Simulation summary

Cu2MgSnS4 in I-4 by r2SCAN meta-GGA → magnetic moment 0.0 μB per atom
monoclinic Li<sub>2</sub>Si<sub>5</sub>O<sub>11</sub> in C2, no. 5 by r2SCAN+rVV10 → magnetic moment 0.0 μB per atom
orthorhombic ThPI in Pmmn, no. 59 by r2SCAN+D4, averaged at 300 K → average effective mass of holes 0.49 mₑ
orthorhombic V<sub>2</sub>BaK<sub>4</sub>S<sub>8</sub> in Ibam, no. 72 by r2SCAN+rVV10 → formation energy -1.5 eV atom⁻¹
Na2F in R-3m by r2SCAN+rVV10 → computed energy band gap 0.0 eV
trigonal TiTl<sub>2</sub>F<sub>6</sub> in P-3m1, no. 164 by HSE06 hybrid DFT → computed lowest direct bandgap 5.23 eV
orthorhombic CuK<sub>2</sub>Sb in Cmcm, no. 63 by r2SCAN meta-GGA → high-frequency relative permittivity 6.25
Rb3LuF6 in C2/c by r2SCAN meta-GGA → magnetic moment 0.0 μB per atom
tetragonal SnCa in P4/mmm, no. 123 by DFT (PBEsol) → modulus of elasticity in shear 28 GPa, tensile modulus 70 GPa
cubic Sn<sub>3</sub>Au<sub>8</sub>Li<sub>5</sub> in Pm-3m, no. 221 by linear response in r2SCAN → EPC constant λ calculated with r2SCAN 0.69
tetragonal GaCd<sub>2</sub>AgTe<sub>4</sub> in I-42m, no. 121 by r2SCAN+rVV10 → ρ<sub>calc</sub> 5.86 g cm⁻³, crystal binding energy relative to isolated atoms 2.76 eV atom⁻¹
tetragonal AlReSi in P4/nmm, no. 129 by r2SCAN meta-GGA → average volume per atom 14 Å^3/atom
orthorhombic MoTl<sub>2</sub>O<sub>4</sub> in P2<sub>1</sub>2<sub>1</sub>2<sub>1</sub>, no. 19 by r2SCAN+rVV10 → signed distance to the hull of all other phases (positive above) 7 meV per atom
trigonal Bi<sub>2</sub>PbPo<sub>2</sub> in P-3m1, no. 164 by r2SCAN+rVV10 → magnetic moment 0.0 μB per atom
cubic PtIrMgSc in F-43m, no. 216 by r2SCAN meta-GGA → average volume per atom 16 Å^3/atom
tetragonal PdBeF<sub>4</sub> in I-4, no. 82 by r2SCAN meta-GGA → Debye sound velocity 2.42 km s⁻¹, longitudinal sound velocity along the fastest direction 5.42 km s⁻¹, speed of the slowest acoustic mode in its slowest direction 1.70 km s⁻¹, longitudinal acoustic impedance of the polycrystalline aggregate 17.1 MRayl, minimum lattice thermal conductivity at 300 K (Cahill model) 0.84 W/(m K)
monoclinic Li<sub>3</sub>H<sub>3</sub>O<sub>2</sub> in P2<sub>1</sub>/m, no. 11 by r2SCAN+D4 → electron effective mass m* 0.84 mₑ
hexagonal Ga<sub>2</sub>Ir<sub>3</sub>Ba in P6/mmm, no. 191 by r2SCAN meta-GGA → average volume per atom 18 Å^3/atom
CsBr2Cl in Pnma by r2SCAN+rVV10 with independent particles and HSE06's gap, at long wavelengths → independent-particle birefringence Δn in the long-wavelength limit 0.581, long-wavelength refractive index (IPA) 1.97
hexagonal Al<sub>2</sub>CaAs<sub>2</sub> in P6<sub>3</sub>/mmc, no. 194 by GW (G0W0@r2SCAN) → computed energy band gap 1.2 eV
Cs2Ag2TiS4 in P42/mcm by HSE06 hybrid DFT → computed energy band gap 2.4 eV; vs observed: band gap 2.44 eV (optical absorption)
tetragonal AuNaS<sub>2</sub> in P4/mbm, no. 127 by r2SCAN meta-GGA → formation energy -0.6 eV atom⁻¹
TlGaTe2 in I4/mcm by r2SCAN+rVV10 → static relative permittivity 31
orthorhombic BPS<sub>4</sub> in I222, no. 23 by r2SCAN, averaged at 300 K → average effective mass of holes 1.61 mₑ
Ba5Ga5Sn in P-6m2 by r2SCAN meta-GGA → ρ<sub>calc</sub> 5.55 g cm⁻³, signed distance to the hull of all other phases (positive above) 10 meV per atom, crystal binding energy relative to isolated atoms 3.12 eV atom⁻¹, DOS(E<sub>F</sub>) 0.45 per eV per atom
ZnBeTe2 in P-4m2 by HSE06 hybrid DFT → computed energy band gap 2.5 eV
rhombohedral AgGeCl<sub>3</sub> in R-3, no. 148 by DFT (PBE) → computed lowest direct bandgap 3.04 eV
rhombohedral Al<sub>3</sub>PbTe<sub>4</sub> in R-3m, no. 166 by r2SCAN+rVV10 → ρ<sub>calc</sub> 5.02 g cm⁻³, crystal binding energy relative to isolated atoms 3.43 eV atom⁻¹
KBa in P-3m1 by r2SCAN meta-GGA → crystal binding energy relative to isolated atoms 1.39 eV atom⁻¹
monoclinic CuLuTe<sub>2</sub> in P2<sub>1</sub>/m, no. 11 by r2SCAN+rVV10 → largest principal effective mass of holes 0.43 mₑ, energy separation to the next band at the valence band maximum 0.03 eV, smallest splitting between the lowest and next conduction bands near the conduction band minimum 0.00 eV, minimum splitting between the top two valence bands near the VBM 0.00 eV, limited conduction-band density-of-states mass 1.34 mₑ
tetragonal Pt<sub>2</sub>SrSi<sub>2</sub> in I4/mmm, no. 139 by DFT (PBE) → formation energy -0.9 eV atom⁻¹
rhombohedral Pd<sub>7</sub>K<sub>3</sub>B<sub>2</sub> in R-3m, no. 166 by r2SCAN, from the Fermi surface → mean free-carrier plasma frequency ω<sub>pl</sub> 3.21 eV